## In₁₂AgMg₃ (P4/mmm)
PET-MAD-S 1.6 (machine-learned potential) results
single-crystal elastic constant C44: 5.07 GPa
Hill-averaged Poisson ratio: 0.431

## La₂CaO₄ (Fd3̄m), F-for-O substitution (FO), 1 in 16
GGA-PBEsol results
net magnetic moment of the simulation cell (spin only): 1 μ_B
largest local magnetic moment (spin contribution): 0.089 μ_B

## Al₂PtSr (112̄0) (R3̄m), 6.5 Å film
r²SCAN results
remark: doubtful
DOS near EF (about ±0.2 eV): 0.778 states/eV per atom

## PbLaSbO₆ (P312), neutral interstitial H (Hᵢ), 27-atom cell
HSE results
calculated largest eigenvalue gap in the neighborhood of the Fermi level: 1.899 eV
calculated E_gap (HOMO-LUMO): 0.775 eV
net magnetic moment of the simulation cell (spin only): 1 μ_B
largest local magnetic moment (spin contribution): 0.212 μ_B

## Mo₃WTaS₁₀ (Cm)
HSE06+D3(BJ) results
DOS near EF (about ±0.4 eV): 0.167 states/eV per atom

## MgGeSbAs (I212121)
PET-OMat-S+D3(BJ) (machine-learned potential) results
enthalpy of formation: -0.08 eV/atom

## wurtzite GaAs, W-for-Ga substitution (WGa), 1 in 24
EV93 results
net magnetic moment of the simulation cell (spin only): 1.003 μ_B
largest local magnetic moment (spin contribution): 0.713 μ_B

## PdNbZr₂ (P4/mmm), neutral Zr antisite on the Pd site (ZrPd), 32-atom cell
GGA-PBEsol results
DOS near EF (about ±0.4 eV): 0.979 states/eV per atom

## Al₅Cu₂Ni₂Ru (P4/mmm)
r²SCAN results
cell volume per atom: 12.6 Å^3/atom

## Cu₂PSe₄ (101) (I4̄2m), 9.7 Å film
r²SCAN results
surface energy: 0.26 J/m^2

## Ir₂SrSi₂ (I4/mmm)
r²SCAN results
DOS near EF (about ±0.2 eV): 0.247 states/eV per atom

## RaCd2Sb2 (P-3m1), Au substituting for Cd, 1 in 12
r²SCAN results
ΔE_sub: 0.67 eV

## L21 AlCo₂Ta, Mn-for-Al substitution (MnAl), 1 in 8
GGA-PBEsol results
ΔE_sub: 1.41 eV

## Ga₂AgAu₄La (R3̄m), Cd-for-Ag substitution (CdAg), 1 in 4
r²SCAN results
a: 4.445 Å
length of lattice vector c: 28.39 Å
average distance from the impurity site to the 8 nearest atoms: 2.856 Å
atomic volume change ΔΩ/Ω0: 0.723 %

## InRhMg₂ (Cmcm)
r²SCAN results
enthalpy of formation: -0.38 eV/atom

## vacancy-ordered double perovskite Cs₂TeCl₆ (Fm3̄m)
SCAN results
calculated bandgap: 2.81 eV
measured: optical gap 3.15 eV (powder, 300 K, UV-vis absorption)

## SnPd₂Pt₂, (100)-oriented slab, about 9 Å thick ({100} on the underlying tetragonal axes)
BEEF-vdW results
DOS near EF (about ±0.2 eV): 0.692 states/eV per atom

## YVO4 (I41/amd), Lu substituting for Y, 1 in 6
r2SCAN+rVV10 results
remark: doubtful: it includes the strain energy of another functional's geometry
ΔE_sub: 0.33 eV

## VTi₂HfO₈ (010) (Immm), 9.8 Å film
r²SCAN results
DOS near EF (about ±0.2 eV): 0.146 states/eV per atom
spin polarization around the Fermi energy: 99.92 %
largest local magnetic moment (spin contribution): 1.549 μ_B

## Y₈MgS₄ (101) (I4/m), 7.3 Å film
HSE results
remark: doubtful: it includes the strain energy of another functional's geometry
surface energy: 1.14 J/m^2

## CaAuBiSe3 (P21/m), (010) surface, 4.0 Å film
GGA-PBEsol results
surface energy: 0.37 J/m^2

## FeCl₃ (P1), Te-for-Cl substitution (TeCl) (site 3 of 6), 1 in 24
r²SCAN results
net magnetic moment of the simulation cell (spin only): 1 μ_B
largest local magnetic moment (spin contribution): 3.807 μ_B

## LaKGeSe₄ (P2₁), neutral Se vacancy (VSe) (site 1 of 4), 28-atom cell, from the pure elements
PET-MAD-S 1.6+D3(BJ) (machine-learned potential) results
formation enthalpy: 1.88 eV

## YPd3Al2 (P63/mmc), Co substituting for Pd (4-fold site), 1 in 24
HSE12 results
DOS near EF (about ±0.4 eV): 0.300 states/eV per atom

## In₅RuLa (P4/mmm), neutral Ru vacancy (VRu), 28-atom cell
GGA-PBEsol results
DOS near EF (about ±0.4 eV): 0.428 states/eV per atom

## Ta₂ZrHfSe₈, two-dimensional crystal
r²SCAN results
DOS near EF (about ±0.4 eV): 0.391 states/eV per atom

## Tl₄SrBaO₄ (P2/m)
rev-vdW-DF2 results
remark: doubtful: it relaxed to a cell whose proportions differ from the given one's by over 8%
cell volume per atom: 21.8 Å^3/atom

## BiCdKCl₆ (P312), neutral Cl self-interstitial (Clᵢ), 27-atom cell, from the pure elements
GGA-PBEsol results
formation enthalpy: 0.81 eV

## ordered GaSe₀.₇₅S₀.₂₅ (P6̄m2)
PET-OMat-S+D3(BJ) (machine-learned potential) results
enthalpy of formation: -0.59 eV/atom

## Sc2VAlO6 (R3), Zr substituting for V, 1 in 4
r²SCAN results
net magnetic moment of the simulation cell (spin only): 7 μ_B
largest local magnetic moment (spin contribution): 1.800 μ_B

## Sr2AuAg3Al4 (P-4m2), neutral Al-on-Ag antisite (5-fold site), 30-atom cell, from the pure elements
r²SCAN results
formation enthalpy: -0.16 eV

## SrCa2Te3 (Immm), (001) surface, 13.6 Å film
PET-OMat-S+D3(BJ) (machine-learned potential) results
surface energy: 0.85 J/m^2